Simulation summary

| Formula | Space group | System | experiment | Theory | Remark | Top optical phonon [cm⁻¹] |
|---|---|---|---|---|---|---|
| D019 Fe₃Ga | P6₃/mmc | +0.8% axial strain in the [0001] direction | - | GGA-PBEsol | without LO-TO splitting | 304 |
| ScHfMo₄ | F4̄3m | - | - | PET-MAD-S 1.6 (machine-learned potential) | without LO-TO splitting | 341 |
| CuO | F4̄3m | +2.4% axial strain in the [110] direction | unstrained CuO (monoclinic (tenorite), C2/c): highest zone-centre phonon 625 cm⁻¹ (powder, 300 K, Raman spectroscopy) | r²SCAN | without LO-TO splitting | 322 |
| Ga₃PSb₂ | P3m1 | under +3% shear between [0001] and [112̄0] | - | PET-OMat-S (machine-learned potential) | without LO-TO splitting | 325 |